With r2SCAN+D3(BJ)-ATM, we obtain for tetragonal LuSi2TaO8 (I-4m2) (on the lattice of LaSi2TaO8) a computed electronic band gap of 3.54 eV.
Calculations on SnCl4 (P2/c) with r2SCANh yield a computed electronic band gap of 3.55 eV.
Calculations on rhombohedral Rb4ZnPAs (R3m) (on the lattice of K4ZnPAs) with revPBE+D3(BJ) yield a computed electronic band gap of 1.14 eV.
Calculations on tetragonal Ca4PSbO (I4mm) (+0.8% biaxial strain in the (001) plane) with PBE+D3(BJ) yield a computed electronic band gap of 1.15 eV.
With DFT-PBE, we obtain for tetragonal Fe2PtPd (I4/mmm) a computed electronic band gap of 0.00 eV.
In the lab, Mg0.25Zn0.75O (alloy, wurtzite, P63mc) shows a band gap of 3.8 eV (film, 300 K, optical absorption). Calculations on MgZn3O4 (P3m1) (-2% uniaxial strain along [0001]) with GW (G0W0@PBE) yield a computed electronic band gap of 2.59 eV.
With DFT-PBE, we obtain for Fe3P2O10 (C2/m) (+1% uniaxial strain along [100]) a computed electronic band gap of 0.00 eV.
Experiment gives BAs (zincblende, F-43m) a band gap of 1.83 eV (single crystal, UV-Vis transmission). With DFT-HSE06, we obtain for BAs (P3m1) a computed electronic band gap of 0.90 eV.
Calculations on tetragonal ordered In0.5Al0.5Sb (P-4m2) with r2SCAN+D3(BJ) yield a computed electronic band gap of 1.06 eV.
With revTPSS, we obtain for tetragonal SiIn (I-4m2) (at 1.5 GPa) a computed electronic band gap of 0.00 eV.
Calculations on trigonal ordered Ga0.5Al0.5P0.5Sb0.5 (P3m1) with DFT-r2SCAN yield a computed electronic band gap of 0.69 eV.
With WC, we obtain for rhombohedral MgPbN2 (R-3m) a computed electronic band gap of 0.00 eV.
Calculations on KSrHfBiO6 (F-43m) with DFT-PBEsol yield a computed electronic band gap of 1.54 eV.
With HSE06@PBE, we obtain for monoclinic Li2IrO3 (C2/m) (+3% uniaxial strain along [001]) (remark: doubtful: the step to a band edge, which was taken from another method's bands, may not hold here) a computed electronic band gap of 1.62 eV.
With DFT-r2SCAN, we obtain for orthorhombic NbTi3Si2Ge2 (Pmmm) (+2% uniaxial strain along [001]) a computed electronic band gap of 0.00 eV.
Experiment gives GeSe (Pnma) a band gap of 1.0 eV (single crystal, optical absorption). With HSE06@PBE, we obtain for orthorhombic GeSe (Cmcm) a computed electronic band gap of 0.79 eV.
With rSCAN, we obtain for hexagonal Zr2InB (P6_3/mmc) a computed electronic band gap of 0.00 eV.
With DFT (LDA), we obtain for hexagonal MoVS2Te2 (P-6m2) a computed electronic band gap of 0.00 eV.
With DFT-PBE, we obtain for monoclinic ordered Ge0.9375Si0.0625 (Pm) (at 2 GPa) (remark: doubtful: the gap is so narrow that the bands may be crossed or inverted) a computed electronic band gap of 0.09 eV.
Calculations on trigonal ordered AlP0.25As0.5Sb0.25 (P3m1) (on the lattice of Ga4PAs2Sb) with DFT-HSE06 yield a computed electronic band gap of 1.17 eV.
As measured, Y2O3 (Ia-3) has a band gap of 5.5 eV. With PBEsol0, we obtain for A-type Y2O3 a computed electronic band gap of 6.47 eV.
Calculations on a two-dimensional structure of ordered In0.5Ga0.5S0.5Se0.5 (+0.75% biaxial strain in its plane) with DFT-PBE yield a computed electronic band gap of 1.35 eV.
With GW (G0W0@PBE), we obtain for trigonal YInAlN3 (P3m1) (-1% biaxial strain in the (0001) plane) a computed electronic band gap of 2.27 eV.
Calculations on monoclinic K2SnCl6 (+0.8% biaxial strain in the (010) plane) with DFT-r2SCAN yield a computed electronic band gap of 3.41 eV.